At the PBEsol level, La2CoNiCu2Si4 in P4mm, tetragonal (1 + 1 superlattice) shows a volume of 16 Å³ per atom.

At the r2SCAN level, ordered Cd0.5Hg0.5Te in P4/mmm, tetragonal (1 + 1 superlattice) shows a volume of 28 Å³ per atom.

According to SevenNet-l3i5 (machine-learned potential), CrNi4 in I4/m, tetragonal has a volume of 11 Å³ per atom.

At the HSE06 level, Ta4ReWMn2 in Pmm2 shows a volume of 15 Å³ per atom.

At the PBEsol level, NbCo4Cu in F-43m, cubic shows a volume of 12 Å³ per atom.

At the MACE-MPA-0 (machine-learned potential) level, CoNi in P4/nmm, tetragonal shows a volume of 11 Å³ per atom.

According to HSE06, Rb2Al2BiAsH2 in Pm, monoclinic (3 + 3 superlattice) has a volume of 26 Å³ per atom.

According to PET-MAD-S 1.6 (machine-learned potential), SrCaPt4Sb4 in P4mm (1 + 1 superlattice) has a volume of 23 Å³ per atom.

At the PBEsol level, MnFe3Co3Pt in Pmm2 (1 + 1 superlattice) shows a volume of 12 Å³ per atom.

According to PBEsol, NiRuAl3 in Cmmm, orthorhombic (1 + 1 superlattice) has a volume of 13 Å³ per atom.

At the PBEsol level, NaSrZnBi in F-43m shows a volume of 29 Å³ per atom.

According to PET-OMat-S (machine-learned potential), WMoRuRh in P4mm, tetragonal (1 + 1 superlattice) has a volume of 15 Å³ per atom.

According to HSE06, VCoSiGe in Pmm2, orthorhombic (1 + 1 superlattice) has a volume of 13 Å³ per atom.

According to r2SCAN, TaMoRh2 in P4/mmm (1 + 1 superlattice) has a volume of 15 Å³ per atom.

According to PBEsol, LiAu2 in Fd-3m, cubic has a volume of 19 Å³ per atom.

At the r2SCAN level, germanium diselenide in I-42d, tetragonal shows a volume of 28 Å³ per atom.

At the PBEsol level, Cu3C in R-3c, rhombohedral shows a volume of 11 Å³ per atom.

According to PBEsol, TiRhCu2Ni2 in P-4m2, tetragonal (2 + 2 superlattice) has a volume of 12 Å³ per atom.

According to EAM (force field), Fe2Pt3Ni in P4/mmm has a volume of 13 Å³ per atom.

According to PBEsol+D3(BJ), 2H-silicon carbide has a volume of 10 Å³ per atom. As measured, it has a volume of 10.34 Å³/atom (diffraction).

At the PET-OMAD-S (machine-learned potential) level, Ca4AgAuN2 in Amm2, orthorhombic (1 + 1 superlattice) shows a volume of 19 Å³ per atom.

At the SevenNet-0 (machine-learned potential) level, VCrW6 in Pmmm (1 + 1 superlattice) shows a volume of 15 Å³ per atom.

At the PBEsol level, ordered Sr2Ag2As0.5P0.5Bi in P3m1, trigonal (1 + 1 superlattice) shows a volume of 26 Å³ per atom.

According to revTPSS, YSeS in Pmmm (1 + 1 superlattice) has a volume of 24 Å³ per atom.